Simulation summary

- Ti2PtNiSi2 (Pmn21), (100) surface, 7.4 Å film: LDA work function 4.77 eV
- CsCl-type AlFe, (110) surface plane, 10.3 Å slab: PBEsol work function 4.65 eV
- Hf3Se5S, As substituting for S in a sheet, 1 in 4: LDA (remark: doubtful) work function 6.04 eV
- CoMn (P-6m2), (11-20) surface plane, 3.7 Å slab: PBEsol (remark: doubtful) work function 4.67 eV
- Al2Zn (P-3m1), (10-10) surface plane, 7.3 Å slab: PBE+D3 work function 4.10 eV
- Y3LaP4 (I4/mmm), (100) surface plane, 14.4 Å slab: PBE work function 3.83 eV
- HfZrN2 (P4/mmm), (110) surface plane, 4.5 Å slab: PBEsol work function 2.82 eV
- MnP-type PtGe (Pnma), (100) surface plane, 8.7 Å slab: PBE+rVV10L work function 4.87 eV
- Hg2Ca3, (100) surface slab, around 8 Å in thickness: PBE+D4 work function 3.02 eV
- 1T-TaS2, 2D slab, 4 ML: PBE+D3(BJ) work function 5.12 eV [lab value: TaS2 (P-3m1): work function 5.2 eV]
- TiSe2, Bi_Ti defect in a sheet, with 25% bismuth: r2SCAN+rVV10 work function 5.84 eV
- Cu2Ni (Immm), (010) surface plane, 7.2 Å slab: PBEsol work function 4.67 eV